Computed values

Task: estimate the PBEsol result for GaAlCO [P3m1] (uniaxially strained by +2.4% along [0001]) (remark: without LO-TO splitting).
Answer: highest-frequency Γ mode without LO–TO splitting 660 1/cm

Q: What does PBEsol give for 3C-GeC ((110) biaxial strain, ε_∥ = -2.25%, ε_⊥ = 0) (remark: without LO-TO splitting)?
A: The highest-frequency Γ mode without LO–TO splitting is 703 1/cm.

Q: What does PET-OMat-S (machine-learned potential) give for Si [C2/m] (ε_biax = -0.8% in the (001) plane)?
A: The mean atomic volume is 21.0 Å3/atom.
In the lab, unstrained Si (Fd-3m) shows a volume of 20.02 Å³/atom (diffraction).

Task: estimate the PBEsol result for tetragonal HfO₂ (ε_biax = -1.6% in the (001) plane).
Answer: lowest Γ-point phonon frequency excluding acoustic modes (imaginary reported as negative) 112.0 1/cm and orientationally averaged electronic relative permittivity ε_r,∞ 5.128
Experiment gives unstrained HfO2 (phase not stated) an electronic permittivity of 4 (refractive index squared).

Q: What does r2SCAN give for antiperovskite Sc3AlC [Pm-3m]?
A: The mean atomic volume is 18.3 Å3/atom.

Q: What does revPBE give for Al₅N₃As₂ [I4̄m2]?
A: The calculated VBM–CBM gap is 0.00 eV.

Task: estimate the MACE-MPA-0 (machine-learned potential) result for LaGa₃ [Pm3̄m].
Answer: mean atomic volume 22.3 Å3/atom

Task: estimate the PBEsol result for Sc₂YInN₄ [Pmm2] (remark: doubtful).
Answer: orientationally averaged electronic relative permittivity ε_r,∞ 10.81 and directionally averaged long-wavelength refractive index 3.288